{"compound": "CsAs4F13", "space_group": "I-4", "method": "DFT-PBEsol", "lattice constant a [Å]": 9.572, "lattice constant c [Å]": 6.692, "observed": "a = 9.568, c = 6.726 Å (200 K, diffraction)"}
{"compound": "BiSbTe3", "space_group": "Cm", "system": "atomically thin sheet, 2 monolayers", "method": "HSE06@PBE", "computed smallest direct gap [eV]": 0.730}
{"compound": "Bi2Sb2Se3Te2S", "space_group": "Pm", "method": "PBE+D3(BJ)", "density [g/cm³]": 6.934, "mean distance to the nearest neighbour [Å]": 2.909, "lattice constant a [Å]": 7.177, "lattice constant b [Å]": 4.140, "lattice constant c [Å]": 9.853, "β of the conventional cell [°]": 104.1}
{"compound": "silver subfluoride (Ag2F)", "system": "C atom occupying a F lattice site (CF), with 11.1% carbon", "method": "PBE+D3", "density of states within about 0.4 eV of the Fermi level [states/eV per atom]": 0.239}
{"compound": "Nb2AlC MAX phase", "space_group": "P63/mmc", "system": "Mo substituting for Nb, 1 in 16", "method": "DFT-r2SCAN", "density of states within about 0.4 eV of the Fermi level [states/eV per atom]": 0.351}
{"compound": "alpha-Ga2O3", "system": "(10-11) surface, thickness t = 4.1 Å", "method": "HSE06@PBE", "electron affinity [eV]": 4.43, "observed": "Ga2O3 (C2/m): electron affinity 4 eV"}
{"compound": "Ga2NAs", "space_group": "R3m", "system": "(11-20) surface, thickness t = 5.4 Å", "method": "DFT-r2SCAN", "ionization potential [eV]": 5.13}
{"compound": "Rb2S", "space_group": "Pnma", "system": "neutral H interstitial, 24-atom cell, S-rich", "method": "DFT-PBE", "remark": "doubtful: it includes the strain energy of another functional's geometry", "defect formation energy [eV]": 1.82}
{"compound": "orthorhombic MgGeN2", "system": "C atom occupying a N lattice site (CN) (site 1 of 2), 1 of 16 replaced", "method": "DFT-PBEsol", "net spin moment of the cell [μB]": 1, "largest spin moment on one atom [μB]": 0.377}
{"compound": "Zr3NbC4", "space_group": "R-3m", "system": "neutral missing C atom (VC) (next to 6 Zr), 32-atom host supercell", "method": "DFT-PBEsol", "density of states within about 0.4 eV of the Fermi level [states/eV per atom]": 0.269}
{"compound": "Bi4S3Te3", "space_group": "C2/m", "system": "sheet, 2 layers", "method": "PBE+D3(BJ)", "cleavage energy [J/m²]": 0.36}
{"compound": "WVS4", "space_group": "C2/m", "system": "atomically thin sheet, 3 monolayers", "method": "PBE+rVV10L", "work function [eV]": 5.91}
{"compound": "In3PAs2", "space_group": "Imm2", "method": "DFT-r2SCAN", "lattice constant a [Å]": 4.272, "lattice constant b [Å]": 12.81, "lattice constant c [Å]": 6.035}
{"compound": "cubic AlP", "system": "(110) surface, thickness t = 3.9 Å", "method": "RPBE+D3", "ionization potential [eV]": 5.96}
{"compound": "ordered Ta0.5Nb0.5S2", "space_group": "Cm", "system": "atomically thin sheet, number of layers: 1", "method": "PBE+D3(BJ)", "work function [eV]": 5.97}
{"compound": "rammelsbergite (NiAs2)", "space_group": "Pnnm", "system": "(010) surface, thickness t = 8.6 Å", "method": "DFT-r2SCAN", "remark": "doubtful: it includes the strain energy of another functional's geometry", "surface energy [J/m²]": 1.04}